{"compound": "SrGeBr", "space_group": "R-3m", "method": "r²SCAN+rVV10", "average volume per atom [Å3/atom]": 30.0}
{"compound": "V2Mo4C3", "space_group": "P31m", "method": "SCAN", "average volume per atom [Å3/atom]": 11.9}
{"compound": "RhMnBaP2", "space_group": "I-4m2", "method": "r²SCAN", "remark": "without LO-TO splitting", "highest-frequency Γ mode without LO–TO splitting [1/cm]": 397}
{"compound": "Zn2Mg2Ba", "space_group": "C2/m", "method": "HSE06", "calculated band gap [eV]": 0.00}
{"compound": "Ir2SrO6", "space_group": "P-31m", "system": "under +3.6% shear between [11-20] and [1-100]", "method": "r²SCAN", "magnetization M [Bohr magnetons per atom]": 0.23}
{"compound": "CaPbSO6", "space_group": "P312", "method": "HSE06", "calculated band gap [eV]": 3.33}
{"compound": "AuKCsP", "space_group": "Ama2", "system": "constrained to the RbKAuP lattice", "method": "r²SCAN", "remark": "doubtful", "direction-averaged optical dielectric constant": 6.423, "directionally averaged long-wavelength refractive index": 2.534}
{"compound": "ordered Mg0.5Hg0.5SiAs1.5P0.5", "space_group": "P1", "method": "PBEsol", "directional harmonic mean hole mass ⟨1/mh*⟩⁻¹ [m_0]": 0.223, "polycrystalline shear modulus in the Voigt-Reuss-Hill approximation [GPa]": 31.23, "modulus of elasticity (Hill average) [GPa]": 81.32, "ν_VRH": 0.302, "polycrystalline longitudinal elastic wave velocity vl [km s⁻¹]": 4.744}
{"compound": "AlGa2N3", "space_group": "I-4m2", "system": "external pressure of 7.5 GPa", "method": "PBEsol", "remark": "without LO-TO splitting", "highest-frequency Γ mode without LO–TO splitting [1/cm]": 764}
{"compound": "BiCu5", "space_group": "C2/m", "method": "r²SCAN", "remark": "without LO-TO splitting", "highest-frequency Γ mode without LO–TO splitting [1/cm]": 211}
{"compound": "Al4Ir5Ge", "space_group": "P4/mmm", "method": "r²SCAN", "remark": "doubtful", "electronic density of states near the Fermi level (within about 0.2 eV) [states/eV per atom]": 0.299}
{"compound": "GaSnAgF6", "space_group": "P312", "system": "(11-20) biaxial strain, ε = -3%", "method": "r²SCAN", "calculated smallest direct gap [eV]": 3.009}
{"compound": "YSeO3F", "space_group": "P2_1/m", "method": "r²SCAN+D3(BJ)-ATM", "remark": "without LO-TO splitting", "highest-frequency Γ mode without LO–TO splitting [1/cm]": 868}
{"compound": "InPdMg5", "space_group": "P4/mmm", "method": "HSE06", "remark": "doubtful: it includes the strain energy of another functional's geometry", "E_form [eV per atom]": -0.34}
{"compound": "CoMo4P", "space_group": "I422", "method": "optB88-vdW", "average volume per atom [Å3/atom]": 14.1}
{"compound": "InTi2Hf3", "space_group": "Cmmm", "system": "external pressure of 3 GPa", "method": "WC", "electronic density of states near the Fermi level (within about 0.2 eV) [states/eV per atom]": 1.231}
{"compound": "TaNb3AsBi3", "space_group": "Pmm2", "system": "+2.4% uniaxial strain parallel to [010]", "method": "MACE-MPA-0 (machine-learned potential)", "average volume per atom [Å3/atom]": 21.6}
{"compound": "GaAsO4", "space_group": "C222_1", "method": "vdW-DF2", "average volume per atom [Å3/atom]": 15.7, "experiment": "GaAsO4 (P3121): volume = 13.63 Å³/atom (293 K, diffraction)"}
{"compound": "ordered Cs1.5Rb0.5AuSb", "space_group": "Pm", "method": "r²SCAN", "average volume per atom [Å3/atom]": 41.6}
{"compound": "La4Pd3O8", "space_group": "I4/mmm", "method": "MACE-MPA-0 (machine-learned potential)", "lowest optical phonon frequency at Γ (imaginary shown as negative) [1/cm]": -48.17}
{"compound": "TiScBa2O6", "space_group": "Fm-3m", "method": "SevenNet-l3i5 (machine-learned potential)", "remark": "without LO-TO splitting", "highest-frequency Γ mode without LO–TO splitting [1/cm]": 699}
{"compound": "Mo7V", "space_group": "P4/mmm", "method": "HSE06", "E_form [eV per atom]": -0.06}
{"compound": "ZnSiAs2", "space_group": "R3m", "method": "HSE06", "remark": "without LO-TO splitting", "highest-frequency Γ mode without LO–TO splitting [1/cm]": 454}
{"compound": "GaP", "space_group": "P4_2/mnm", "method": "r²SCAN", "polycrystalline longitudinal elastic wave velocity vl [km s⁻¹]": 5.937, "transverse wave speed cT in a polycrystalline solid [km s⁻¹]": 3.284, "elastic Debye temperature θD [K]": 392.8, "experiment": "GaP (F-43m): longitudinal speed of sound = 6.32 km/s (298 K), transverse speed of sound = 3.75 km/s; GaP (cubic, F-43m): Debye temperature = 445 K (300 K)"}
{"compound": "AgHSe", "space_group": "Aem2", "system": "(100) biaxial strain, ε = +2%", "method": "rVV10", "strain energy per atom [meV per atom]": 1.039, "average in-plane stress (tensile positive) [GPa]": 0.379}
{"compound": "CdRu2Sc3", "space_group": "P4/mmm", "method": "PBEsol+SOC", "remark": "doubtful", "electronic density of states near the Fermi level (within about 0.2 eV) [states/eV per atom]": 0.663}
{"compound": "MgK2Te2", "space_group": "Ibam", "method": "r²SCAN", "CBM effective mass [m_0]": 0.26}
{"compound": "AlZnTa", "space_group": "P4/nmm", "system": "constrained to the TaAuAl lattice", "method": "HSE06", "electronic density of states near the Fermi level (within about 0.2 eV) [states/eV per atom]": 0.365}
{"compound": "Zr4Rh4BiSb3", "space_group": "P-43m", "method": "HSE06", "calculated band gap [eV]": 1.49}
{"compound": "GaCuRhCa2", "space_group": "Imm2", "system": "external pressure of 1.5 GPa", "method": "PET-OMat-S (machine-learned potential)", "remark": "without LO-TO splitting", "highest-frequency Γ mode without LO–TO splitting [1/cm]": 225}
{"compound": "VCu3Se3Te", "space_group": "R3m", "method": "r²SCAN", "ρ_calc [g cm⁻³]": 5.541, "average nearest-neighbor distance [angstrom]": 2.388, "a [angstrom]": 8.096, "cell parameter along the c axis [angstrom]": 9.600, "⟨d⟩ from the V site to its 10 NNs [angstrom]": 2.659}
{"compound": "In4GaP4Bi", "space_group": "Imm2", "method": "optB88-vdW", "electronic density of states near the Fermi level (within about 0.2 eV) [states/eV per atom]": 0.098}